Simulation summary

1. huanzalaite (magnesium tungsten oxide), (001) surface plane, 9.9 Å thick layer: HSE06@PBE theoretical band gap 5.0 eV; vs experiment: bulk MgWO4 (wolframite, P2/c): band gap = 4.06 eV (direct, optical absorption)
2. HgCd2SeTe2 (I-4m2), (100) surface, 6.9 Å film: DFT (PBE) surface energy 0.2 J/m²
3. BAs (boron arsenide) (P6₃/mmc, No. 194), 2D sheet, N = 4 layers: DFT-LDA (remark: doubtful: the reference from which the result counts may be unsound) cleavage energy 0.1 J/m²
4. MoN (P63/mmc), C substituting for N, 1 in 16: DFT (r2SCAN) density of states within about 0.4 eV of the Fermi level 0.367 states/eV per atom
5. L10 NiCu (P4/mmm, No. 123): DFT (PBE) (remark: doubtful) density of states within about 0.2 eV of the Fermi level 1.208 states/eV per atom
6. GeAsSe (Pnna): SevenNet-0+D3(BJ) (machine-learned potential) (remark: doubtful: it relaxed to a cell whose proportions differ from the given one's by over 8%) volume 25 Å³ per atom; vs experiment: volume = 24.94 Å³/atom (diffraction)
7. FeNi₆(100) slab (C2/m, No. 12), 4.1 Å thick layer: PET-OMat-S (machine-learned potential) surface energy 2.3 J/m²
8. AgInSn (P3m1, No. 156): PET-OMat-S (machine-learned potential) (remark: doubtful: it relaxed to a cell whose proportions differ from the given one's by over 8%) formation energy 0.0 eV per atom
9. HfZrC₂(110) slab (P4/mmm, No. 123), 4.6 Å thick layer: DFT-LDA work function 3.1 eV
10. Sr₃Sc₂S₆ (I4/mmm, No. 139): DFT (PBEsol) hole mass (harmonic mean over directions) 0.573 m_e
11. NaNbO3 (R3c): DFT (PBEsol) (remark: doubtful) hole mass (harmonic mean over directions) 3.334 m_e
12. 3C-silicon carbide (F4̄3m, No. 216): CHGNet 0.3.0 (machine-learned potential) shear modulus (Hill average) 44.31 GPa, Young's modulus (Hill average) 124.5 GPa, elastic constant C11 250.3 GPa, elastic constant C12 203.7 GPa, elastic constant C44 68.01 GPa, Poisson's ratio (Hill average) 0.405; vs experiment: shear modulus = 168 GPa (β, single crystal, unrelaxed, resolved on {111}<110> slip system, from measured elastic constants), Young's modulus = 460 GPa (β, single crystal, nanoindentation), C11 = 390 GPa (cubic), C12 = 136 GPa (3C), C44 = 256 GPa (β, single crystal, 298 K), Poisson's ratio = 0.19 (β)
13. SrCoNiAs₂ (I4̄m2, No. 119): DFT (PBE) density of states within about 0.2 eV of the Fermi level 0.848 states/eV per atom, spin polarisation near the Fermi level -19.02 %, largest spin moment on one atom 0.869 μB
14. RhPt(112̄0) slab (R3̄m, No. 166), 5.5 Å thick layer: DFT (PBEsol) mean distance to the nearest neighbour 2.599 Å, distance between the film's outermost nuclei 3.944 Å, shortest distance between two atoms 2.589 Å
15. TiNbSi₂(010) slab (Immm, No. 71), 4.5 Å thick layer: vdW-DF2 density of states within about 0.2 eV of the Fermi level 0.582 states/eV per atom
16. Ni (Fm-3m), (001) surface, 15.6 Å film: DFT (PBE) (remark: doubtful: it includes the strain energy of another functional's geometry) surface energy 2.2 J/m²; vs experiment: Ni (Fm-3m): mean surface energy = 2.28 J/m² (crystal-vapor)